compound  symmetry  system  functional  remark  result  expt.
tungsten monoboride (WB)  #11  -  MS0  -  calculated band gap 0.00 eV  WB (Cmcm): band gap 0 eV (a metal, no gap)
SnPo  F-43m  -  r2SCAN+rVV10+SOC  -  density of states within about 0.2 eV of the Fermi level 0.355 states/eV per atom; mean Fermi velocity 5.520 10⁵ m/s  -
Sr₂CaIn₃Bi₆  #12  applied [001]–[010] shear of +1.5%  PBEsol  -  lowest optical phonon at the zone centre (negative if imaginary) 28.90 cm⁻¹  -
SrCa₃S₄  #123  +0.75% [110] uniaxial strain  PET-OMat-S (machine-learned potential)  -  lowest optical phonon at the zone centre (negative if imaginary) 73.53 cm⁻¹  -
Mo₂CrMn₃  #166  (0001)-plane biaxial strain: -0.5%  PBEsol  without LO-TO splitting  top optical phonon 363 cm-1  -
Ti3Pd2Zn  P4mm  -  MGGAC  -  density of states within about 0.2 eV of the Fermi level 0.650 states/eV per atom; spin polarisation near the Fermi level 4.77 %; largest spin moment on one atom 0.724 μB  -
AlGeSe  #166  -  HSE06+D3(BJ)  -  calculated band gap 1.43 eV  -
Sr₃Al₂As₄  #15  -  LDA  doubtful: it includes the strain energy of another functional's geometry  energy of formation -0.99 eV/atom  -